First-principles data

Q: What does GW (G0W0@PBE) give for cubic perovskite KNbO3 (-2.4% uniaxial strain along [111], other dimensions held)?
A: The theoretical minimum direct band gap is 3.080 eV.

Q: What does mBJ give for SnGeO4 (space group Pmn2_1, no. 31)?
A: The theoretical Eg is 2.75 eV.

Q: What does rSCAN give for a 2D sheet of FeBr2?
A: The net magnetic moment μ is 1.33 μ_B/atom.

Q: What does r2SCAN give for Mg3PAs (space group Pmm2) (+2% biaxial strain in the (001) plane)?
A: The strain-induced change in total energy is 6.718 meV per atom and the average in-plane stress (tensile positive) is 2.326 GPa.

Q: What does PBEsol give for SnSi13 (space group R3, no. 146) (on the lattice of GeSi13)?
A: The bulk modulus K is 101 GPa.

Task: estimate the SevenNet-l3i5 (machine-learned potential) result for Mo2Ru3Co (space group Cm, no. 8).
Answer: bulk modulus K 276 GPa

Q: What does PBEsol give for Ag6InSn (space group P4/mmm, no. 123)?
A: The minimum optical phonon frequency ω_min at the Γ point (imaginary modes negative) is 59.38 cm^-1.

Q: What does PBEsol give for InCl (space group Cmcm, no. 63) (+2.4% uniaxial strain along [010])?
A: The mean atomic volume is 27.9 Å³ per atom.
Measurements on unstrained InCl (P213) find a volume of 29.56 Å³/atom (diffraction).